First-principles data

Experiment gives unstrained Cs2KCuF6 (Fm-3m) a = 8.894 Å (diffraction). Within DFT-HSE06, elpasolite Cs2KCuF6 (ε_biax = -0.8% in the (111) plane) is found to have an a-axis lattice constant of 9.001 angstrom, a crystal density of 4.394 g/cm³, an average nearest-neighbor distance of 2.226 angstrom, a distance from cesium to the closest atom in its first coordination shell of 3.185 angstrom, a longest center-to-vertex distance in the Cs coordination polyhedron of 3.236 angstrom and a strain component in the direction normal to (111) of 0.741 %. Experiment gives BaClBr (Pnma) a density of 4.5 g/cm³ (Eu-doped). rhombohedral BaClBr [R-3m] was studied in DFT-HSE06, where its a-axis lattice constant equals 5.323 angstrom, its c lattice constant equals 26.27 angstrom, its crystal density equals 3.905 g/cm³ and its average nearest-neighbor distance equals 3.185 angstrom. TiMn2O6 [P-31m] was studied in DFT-r2SCAN (remark: not the ground state), where its a-axis lattice constant equals 4.782 angstrom, its c lattice constant equals 4.300 angstrom, its crystal density equals 4.948 g/cm³ and its average nearest-neighbor distance equals 1.892 angstrom. Experiment gives BaTiO3 (R3m) a = 5.655, c = 6.953 Å (diffraction). Experiment gives BaTiO3 (P4mm) a density of 5.9 g/cm³. Within DFT-r2SCAN, rhombohedral BaTiO3 is found to have an a-axis lattice constant of 5.678 angstrom, a c lattice constant of 6.981 angstrom, a crystal density of 5.960 g/cm³, an average nearest-neighbor distance of 2.067 angstrom and a distance from titanium to the closest atom in its first coordination shell of 1.889 angstrom. Within DFT-r2SCAN, orthorhombic Y5SbBi4 [Immm] is found to have an a-axis lattice constant of 4.453 angstrom, a lattice constant b of 6.300 angstrom, a c lattice constant of 22.28 angstrom, a crystal density of 7.449 g/cm³ and an average nearest-neighbor distance of 3.140 angstrom. trigonal In2Ga2STe3 [P3m1] (ε_biax = -3% in the (0001) plane) was studied in r2SCAN+D3(BJ), where its a-axis lattice constant equals 3.962 angstrom, its c lattice constant equals 17.31 angstrom, its crystal density equals 5.530 g/cm³, its average nearest-neighbor distance equals 2.592 angstrom, its distance from gallium to the closest atom in its first coordination shell equals 2.419 angstrom and its longest center-to-vertex distance in the Ga coordination polyhedron equals 2.634 angstrom. SnGe2STe2 [P3m1] (at 1 GPa) was studied in DFT-r2SCAN, where its a-axis lattice constant equals 4.137 angstrom, its c lattice constant equals 10.72 angstrom, its crystal density equals 5.762 g/cm³, its average nearest-neighbor distance equals 2.774 angstrom, its distance from germanium to the closest atom in its first coordination shell equals 2.806 angstrom and its longest center-to-vertex distance in the Ge coordination polyhedron equals 3.221 angstrom. tetragonal Co4NiPtGa6 [I4/mmm] (15 GPa) was studied in DFT-r2SCAN, where its a-axis lattice constant equals 3.807 angstrom, its c lattice constant equals 18.88 angstrom, its crystal density equals 11.02 g/cm³, its average nearest-neighbor distance equals 2.439 angstrom, its distance from gallium to the closest atom in its first coordination shell equals 2.410 angstrom and its longest center-to-vertex distance in the Ga coordination polyhedron equals 2.978 angstrom. Within DFT-r2SCAN, tetragonal TiVGe [I4/mmm] is found to have an a-axis lattice constant of 3.593 angstrom, a c lattice constant of 13.91 angstrom, a crystal density of 6.338 g/cm³ and an average nearest-neighbor distance of 2.581 angstrom. Measurements on TiO2 (Pbcn) find a = 4.531, b = 5.501, c = 4.906 Å (powder, on the paper's own axes). Measurements on unstrained TiO2 (columbite TiO2-II, Pbcn) find a density of 4.33 g/cm³. columbite TiO2 (+2.4% uniaxial strain parallel to [010]) was studied in DFT-r2SCAN, where its a-axis lattice constant equals 4.504 angstrom, its lattice constant b equals 5.646 angstrom, its c lattice constant equals 4.871 angstrom, its crystal density equals 4.283 g/cm³, its average nearest-neighbor distance equals 1.867 angstrom and its distance from titanium to the closest atom in its first coordination shell equals 1.867 angstrom. Within DFT-r2SCAN, orthorhombic TiCu4Al [Cmmm] is found to have an a-axis lattice constant of 4.317 angstrom, a lattice constant b of 8.153 angstrom, a c lattice constant of 4.313 angstrom, a crystal density of 7.198 g/cm³ and an average nearest-neighbor distance of 2.519 angstrom. Within DFT-HSE06, trigonal Hf2TiSiC4 [P3m1] (2 GPa) is found to have an a-axis lattice constant of 3.393 angstrom, a c lattice constant of 10.93 angstrom, a crystal density of 7.328 g/cm³, an average nearest-neighbor distance of 2.012 angstrom, a distance from carbon to the closest atom in its first coordination shell of 1.898 angstrom and a longest center-to-vertex distance in the C coordination polyhedron of 2.207 angstrom. cubic IrPdSi [F-43m] was studied in DFT-r2SCAN, where its a-axis lattice constant equals 5.627 angstrom, its crystal density equals 12.18 g/cm³ and its average nearest-neighbor distance equals 2.437 angstrom. Within DFT-r2SCAN, cubic KBaSb [F-43m] is found to have an a-axis lattice constant of 8.247 angstrom, a crystal density of 3.531 g/cm³, an average nearest-neighbor distance of 3.571 angstrom and an average nearest-neighbor distance around Sb (CN = 8) of 3.571 angstrom. Within DFT-r2SCAN, orthorhombic ScGaAl2N4 [Pmm2] (ε_biax = +2% in the (001) plane) is found to have an a-axis lattice constant of 3.259 angstrom, a lattice constant b of 6.534 angstrom, a c lattice constant of 4.418 angstrom, a crystal density of 3.966 g/cm³, an average nearest-neighbor distance of 1.943 angstrom and a distance from aluminum to the closest atom in its first coordination shell of 1.919 angstrom. Measurements on AlSb (F-43m) find a = 6.136 Å (sphalerite, 298 K) and a density of 4.26 g/cm³ (300 K). Within DFT-r2SCAN, AlSb is found to have an a-axis lattice constant of 6.184 angstrom, a crystal density of 4.179 g/cm³, an average nearest-neighbor distance of 2.678 angstrom, a distance from aluminum to the closest atom in its first coordination shell of 2.678 angstrom and a longest center-to-vertex distance in the Al coordination polyhedron of 2.678 angstrom. monoclinic Pb3Sn3SeS5 [Cm] (ε_biax = -1.5% in the (100) plane) was studied in DFT-HSE06, where its a-axis lattice constant equals 7.138 angstrom, its lattice constant b equals 12.05 angstrom, its c lattice constant equals 7.864 angstrom, its crystal density equals 6.262 g/cm³, its average nearest-neighbor distance equals 2.757 angstrom and its distance from lead to the closest atom in its first coordination shell equals 2.781 angstrom. orthorhombic Au2Al [Cmc21] was studied in DFT-r2SCAN, where its a-axis lattice constant equals 3.377 angstrom, its lattice constant b equals 8.894 angstrom, its c lattice constant equals 6.883 angstrom, its crystal density equals 13.52 g/cm³ and its average nearest-neighbor distance equals 2.657 angstrom. Within DFT-r2SCAN, hexagonal IrRh3 [P-6m2] is found to have an a-axis lattice constant of 2.709 angstrom, a c lattice constant of 8.740 angstrom, a crystal density of 14.97 g/cm³ and an average nearest-neighbor distance of 2.687 angstrom. orthorhombic Ag4Al3 [Immm] (ε_biax = +2% in the (001) plane) was studied in DFT-r2SCAN, where its a-axis lattice constant equals 3.035 angstrom, its lattice constant b equals 3.999 angstrom, its c lattice constant equals 19.34 angstrom, its crystal density equals 7.253 g/cm³, its average nearest-neighbor distance equals 2.726 angstrom and its distance from silver to the closest atom in its first coordination shell equals 2.694 angstrom. In experiments on InNbO4 (P2/c), a = 4.843, b = 5.771, c = 5.149 Å (powder X-ray diffraction at ambient conditions, on the paper's own axes). wolframite InNbO4 (2 GPa) was studied in DFT-HSE06, where its a-axis lattice constant equals 4.831 angstrom, its lattice constant b equals 5.765 angstrom, its c lattice constant equals 5.123 angstrom, its crystal density equals 6.326 g/cm³, its average nearest-neighbor distance equals 1.942 angstrom and its distance from oxygen to the closest atom in its first coordination shell equals 1.870 angstrom. monoclinic MgCN2 [C2/m] was studied in DFT-r2SCAN, where its a-axis lattice constant equals 5.638 angstrom, its lattice constant b equals 3.255 angstrom, its c lattice constant equals 5.072 angstrom, its crystal density equals 2.472 g/cm³, its average nearest-neighbor distance equals 1.467 angstrom and its average nearest-neighbor distance around Mg (CN = 6) equals 2.192 angstrom. Within DFT-HSE06, monoclinic KSeO2F [P21/m] is found to have an a-axis lattice constant of 4.535 angstrom, a lattice constant b of 6.110 angstrom, a c lattice constant of 7.380 angstrom, a crystal density of 2.893 g/cm³, an average nearest-neighbor distance of 1.925 angstrom and a lattice parameter β (conventional cell) of 108.4 degrees. Within DFT-r2SCAN, orthorhombic YGe3 [Cmcm] (+2% uniaxial strain parallel to [010]) is found to have an a-axis lattice constant of 4.004 angstrom, a lattice constant b of 21.53 angstrom, a c lattice constant of 3.880 angstrom, a crystal density of 6.093 g/cm³, an average nearest-neighbor distance of 2.615 angstrom and a distance from yttrium to the closest atom in its first coordination shell of 2.972 angstrom. Within DFT-r2SCAN, Cd3ZnS2Te2 [R3m] is found to have an a-axis lattice constant of 4.315 angstrom, a c lattice constant of 42.31 angstrom, a crystal density of 5.272 g/cm³ and an average nearest-neighbor distance of 2.568 angstrom. In the lab, ScVO4 (I41/amd) shows a density of 3600 kg/m³, or 3.6 g/cm³. Within DFT-r2SCAN, monoclinic ScVO4 [P2/c] is found to have an a-axis lattice constant of 4.750 angstrom, a lattice constant b of 5.250 angstrom, a c lattice constant of 4.947 angstrom, a crystal density of 4.337 g/cm³, an average nearest-neighbor distance of 1.822 angstrom and a lattice parameter β (conventional cell) of 96.96 degrees. Within DFT-r2SCAN, Ba2As [Fm-3m] is found to have an a-axis lattice constant of 7.849 angstrom, a crystal density of 4.803 g/cm³ and an average nearest-neighbor distance of 3.399 angstrom. In experiments on unstrained Pd2Ge (Fe2P type, P-62m), the density is 10.69 g/cm³ (X-ray density). In experiments on unstrained Pd2Ge (C22, P-62m), a = 6.67 Å. Fe2P-type Pd2Ge (ε_biax = +1% in the (0001) plane) was studied in DFT-r2SCAN, where its a-axis lattice constant equals 6.749 angstrom, its c lattice constant equals 3.444 angstrom, its crystal density equals 10.47 g/cm³, its average nearest-neighbor distance equals 2.543 angstrom, its distance from germanium to the closest atom in its first coordination shell equals 2.493 angstrom and its longest center-to-vertex distance in the Ge coordination polyhedron equals 2.702 angstrom. tetragonal ZrVSn [P4/nmm] was studied in DFT-PBEsol, where its a-axis lattice constant equals 3.856 angstrom, its c lattice constant equals 7.672 angstrom, its crystal density equals 7.596 g/cm³, its average nearest-neighbor distance equals 2.766 angstrom and its average nearest-neighbor distance around Sn (CN = 9) equals 2.810 angstrom. Within DFT-r2SCAN, trigonal TiNbNi2Zn2 [P-3m1] (+1% uniaxial strain parallel to [1-100]) is found to have an a-axis lattice constant of 4.282 angstrom, a c lattice constant of 5.105 angstrom, a crystal density of 8.021 g/cm³, an average nearest-neighbor distance of 2.489 angstrom, a distance from titanium to the closest atom in its first coordination shell of 2.553 angstrom and a longest center-to-vertex distance in the Ti coordination polyhedron of 2.807 angstrom. tetragonal HfPtPdCu [I-4m2] was studied in DFT-r2SCAN, where its a-axis lattice constant equals 3.986 angstrom, its c lattice constant equals 7.731 angstrom, its crystal density equals 14.69 g/cm³, its average nearest-neighbor distance equals 2.776 angstrom, its distance from platinum to the closest atom in its first coordination shell equals 2.776 angstrom and its longest center-to-vertex distance in the Pt coordination polyhedron equals 2.819 angstrom. Within DFT-r2SCAN, tetragonal ordered Hf0.5Zr0.5O2 [I-4m2] (2.5 GPa) is found to have an a-axis lattice constant of 3.984 angstrom, a c lattice constant of 10.53 angstrom, a crystal density of 6.634 g/cm³, an average nearest-neighbor distance of 2.054 angstrom, a distance from hafnium to the closest atom in its first coordination shell of 2.048 angstrom and a longest center-to-vertex distance in the Hf coordination polyhedron of 2.108 angstrom.